Computed values

When MgCdZn4Te6 (P3m1) is calculated with r2SCAN meta-GGA, the hole mass (harmonic mean over directions) is 0.367 m_e.

When hexagonal tungsten(IV) selenide (P-6m2) is calculated with r2SCAN meta-GGA (remark: doubtful), the hole mass (harmonic mean over directions) is 1.094 m_e. Experiment gives WSe2 (monolayer, P63/mmc) a hole mass of 0.45 m_e (monolayer, temperature dependence of Shubnikov-de Haas oscillation amplitude).

When rhombohedral LiSbSe<sub>2</sub> (R-3m) is calculated with vdW-DF3-opt1, the hole mass (harmonic mean over directions) is 0.704 m_e.

We ran WC on tetragonal CuFPbSe (P4/nmm) and found that its hole mass (harmonic mean over directions) is 0.979 m_e.

When triclinic Br<sub>2</sub>CuFeI<sub>2</sub> (P1) is calculated with HSE06 hybrid DFT, the hole mass (harmonic mean over directions) is 2.180 m_e and the largest spin moment on one atom is 3.930 μB.

We ran OFR2 on spinel CdGa2O4 (Fd-3m) (at 4 GPa) and found that its hole mass (harmonic mean over directions) is 1.475 m_e.

When Bi2O3 (P-421c) (+0.5% biaxial strain in the (001) plane) is calculated with SCAN, the hole mass (harmonic mean over directions) is 2.130 m_e.

We ran optB88-vdW on rhombohedral CsRhS<sub>2</sub> (R3m) and found that its hole mass (harmonic mean over directions) is 1.256 m_e, its shear modulus (Hill average) is 36.20 GPa, its Young's modulus (Hill average) is 92.31 GPa, its elastic constant C11 is 126.1 GPa and its elastic constant C12 is 47.22 GPa.

When tetragonal CaMgP<sub>4</sub>Pb<sub>2</sub> (I-4) is calculated with EV93, the hole mass (harmonic mean over directions) is 0.437 m_e.

When PbGeSi4N8 (Pm) is calculated with WC (remark: doubtful), the hole mass (harmonic mean over directions) is 1.834 m_e.

When Ca2Pd2TeSeO12 (C2) is calculated with DFT (PBEsol) (remark: doubtful), the hole mass (harmonic mean over directions) is 6.088 m_e.

We ran r²SCAN+rVV10 on monoclinic Al<sub>2</sub>Se<sub>5</sub> (C2/m) (at 4.5 GPa) (remark: doubtful) and found that its hole mass (harmonic mean over directions) is 0.803 m_e.

We ran r2SCAN meta-GGA on Sr2HfPtO6 (Fm-3m) (remark: doubtful) and found that its hole mass (harmonic mean over directions) is 1.661 m_e.

When C2H8N4O3 (P21/c) is calculated with vdW-DF-C09 (remark: doubtful), the hole mass (harmonic mean over directions) is 4.978 m_e.

We ran r2SCAN meta-GGA on trigonal ordered Cd<sub>0.125</sub>Mg<sub>0.875</sub>S<sub>0.75</sub>Se<sub>0.25</sub> (P3m1) (biaxial ε<sub>∥</sub> = +1%, (0001) plane) and found that its hole mass (harmonic mean over directions) is 0.715 m_e, its energy relative to the unstrained cell is 1.453 meV/atom and its mean in-plane stress, positive in tension is 1.022 GPa.

When SrBi2HfO6 (R3) is calculated with v2-sregTM, the hole mass (harmonic mean over directions) is 3.554 m_e and the median energy of the optical transitions is 6.318 eV.